Measurements on AlN (F-43m) find a highest zone-centre phonon of 646 cm⁻¹ (film, infrared spectroscopic ellipsometry). According to revPBE, wurtzite aluminum nitride (remark: without LO-TO splitting) has a highest zone-center phonon of 703 cm⁻¹.
According to r2SCAN, CsMn₂P₂ (I4/mmm, tetragonal) has a magnetic moment of 0.8 μB per atom.
At the WC level, HfSn₃S₈ (R3̄m, rhombohedral) shows a formation energy of -0.7 eV per atom.
At the SevenNet-l3i5 (machine-learned potential) level, pyrochlore Cd₂Ru₂O₇ shows a bulk modulus of 173 GPa.
At the r2SCAN level, RuTaNbO₆ (C2/m, monoclinic) (remark: doubtful: it includes the strain energy of another functional's geometry) shows a formation energy of -2.4 eV per atom.
At the GLLB-SC level, CsRbSiBrI₅ (Imm2, orthorhombic) (ε_biax = +0.8% in the (001) plane) shows a calculated band gap of 1.3 eV.
At the HSE06@PBE level, Mg3Zn3W2N8 (Pm) (+1.5% biaxial strain in the (001) plane) shows a calculated smallest direct gap of 4.477 eV.
As measured, AlP (F-43m) has a zone-centre TO phonon of 13.2 THz. At the PBE level, zinc-blende aluminum phosphide (F4̄3m, cubic) (remark: without LO-TO splitting) shows a highest zone-center phonon of 428 cm⁻¹.